First-principles data

1. Rb6PAs in P-6m2: PET-OMat-S (machine-learned potential) K_0 11 GPa
2. α-NaFeO2-type SrHfN2 in R-3m: PET-OMat-S (machine-learned potential) K_0 151 GPa
3. NaAlSi in P4/nmm: rev-vdW-DF2 K_0 43 GPa
4. Li3NbS4 in P-43m: PBE K_0 13 GPa
5. Laves phase RbBi2: LDA K_0 35 GPa
6. Fe5Co6Pt in Pmmm: EAM (force field) K_0 206 GPa
7. SnGe2Si3N8 in C2: SevenNet-0 (machine-learned potential) K_0 204 GPa
8. Zr2SSe3 in P3m1: rev-vdW-DF2 K_0 36 GPa
9. ScH2Cl in P6/mmm: PET-OMAD-S (machine-learned potential) K_0 74 GPa
10. CGe2Si7 in R3m: PET-OMat-S (machine-learned potential) K_0 87 GPa
11. TaNbMo2 in P2/m: PET-MAD-S 1.6 (machine-learned potential) K_0 154 GPa
12. CsAu4Se3 in P4/mmm: PET-OMAD-S (machine-learned potential) K_0 42 GPa
13. Mn3NiZn4 in Cmmm: SevenNet-l3i5 (machine-learned potential) K_0 125 GPa
14. Fe6CoNi in Amm2: EAM (force field) K_0 169 GPa
15. rutile VO2 in P42/mnm: MACE-MPA-0 (machine-learned potential) K_0 209 GPa; vs experiment: VO2 (monoclinic M1, P21/c): bulk modulus 194 GPa (single crystal, 300 K, single-crystal XRD equation of state)
16. Ge7Si3 in R3m: GFN1-xTB (tight binding) K_0 73 GPa